{"formula": "Zr3NO", "sg": "R-3", "case": "(0001) surface, 5.2 Å film", "xc": "DFT-HSE06", "calculated band gap [eV]": 0.00}
{"formula": "NiAgRuCu2Al5", "sg": "Cm", "xc": "DFT-HSE06", "calculated band gap [eV]": 0.00}
{"formula": "K₅H₄F(100) surface", "sg": "Immm", "case": "5.9 Å slab", "xc": "r²SCAN+rVV10", "calculated band gap [eV]": 3.12}
{"formula": "ordered Hf₁.₅Ti₀.₅Ru", "sg": "Amm2", "xc": "DFT-PBEsol", "calculated band gap [eV]": 0.00}
{"formula": "VNi", "sg": "P4/mmm", "xc": "DFT-HSE06", "calculated band gap [eV]": 0.00}
{"formula": "ordered GeSe₀.₅Te₀.₅", "sg": "Pmc2₁", "case": "sheet, 3-layer slab", "xc": "GW (G0W0@r²SCAN)", "remark": "doubtful: the cells may differ in a second way, such as a distortion that only some of them made, so their differences needn't come from the stated change", "calculated band gap [eV]": 0.60}
{"formula": "BiSbSSeTe", "sg": "Pm", "xc": "HSE06+D3", "calculated band gap [eV]": 0.52}
{"formula": "In₄PAsSb₂(11-20) surface", "sg": "P3m1", "case": "6.6 Å slab", "xc": "DFT-HSE06", "calculated band gap [eV]": 1.38}
{"formula": "CuCa₂O₂Cl₂", "sg": "I4/mmm", "xc": "DFT-PBEsol", "calculated band gap [eV]": 0.00, "experiment": "band gap = 2.0 eV (single crystal, 77 K, scanning tunnelling spectroscopy)"}
{"formula": "CdSn₂SeTe₂", "sg": "C2", "xc": "HSE03", "calculated band gap [eV]": 0.00}
{"formula": "ordered FrBr₀.₄I₀.₆", "sg": "C2/m", "xc": "DFT-HSE06", "calculated band gap [eV]": 4.48}
{"formula": "CuNiS₄", "sg": "C2/c", "xc": "HISS", "calculated band gap [eV]": 0.00}
{"formula": "La6PSb5", "sg": "C2/m", "case": "(010) surface, 13.5 Å film", "xc": "HSEsol", "calculated band gap [eV]": 0.00}
{"formula": "AlGaInP₃(010) surface", "sg": "Cc", "case": "5.9 Å slab", "xc": "DFT-HSE06", "calculated band gap [eV]": 1.34}
{"formula": "BiZrSc", "case": "(001) film, thickness: approx. 8 Å, indexing: ordered cell, substitution: Li for outermost Sc", "xc": "DFT-HSE06", "calculated band gap [eV]": 0.00}
{"formula": "CrCdTlCl₆", "sg": "P312", "xc": "DFT-HSE06", "calculated band gap [eV]": 3.58}
{"formula": "Sn₂AgLa₂", "case": "(100) film, roughly 8 angstroms thick, using the ordered phase's crystallographic axes", "xc": "DFT-r2SCAN", "calculated band gap [eV]": 0.00}
{"formula": "CoBaO₃", "sg": "Cmcm", "xc": "DFT-HSE06", "calculated band gap [eV]": 2.31}
{"formula": "SnTe₃(100) surface", "sg": "P4/nmm", "case": "4.4 Å slab", "xc": "DFT-HSE06", "calculated band gap [eV]": 0.00}
{"formula": "CsCl-type PdCa(110) surface", "sg": "Pm-3m", "case": "14.7 Å slab", "xc": "DFT-PBEsol", "calculated band gap [eV]": 0.00}
{"formula": "GaAgTe₂", "sg": "Pmn2₁", "xc": "DFT-HSE06", "calculated band gap [eV]": 0.00, "experiment": "GaAgTe2 (chalcopyrite, I-42d): band gap = 1.32 eV (300 K)"}
{"formula": "HfCaO₃(11-20) surface", "sg": "R-3", "case": "11.0 Å slab", "xc": "r²SCAN+D3(BJ)-ATM", "calculated band gap [eV]": 4.47}
{"formula": "GaBa₄", "sg": "I4/m", "xc": "DFT-PBEsol", "calculated band gap [eV]": 0.00}
{"formula": "Au₄Y₂Mg₃", "case": "(10-10) film, thickness: approx. 8 Å, indexing: ordered cell, substitution: Ag for outermost Au", "xc": "DFT-r2SCAN", "calculated band gap [eV]": 0.00}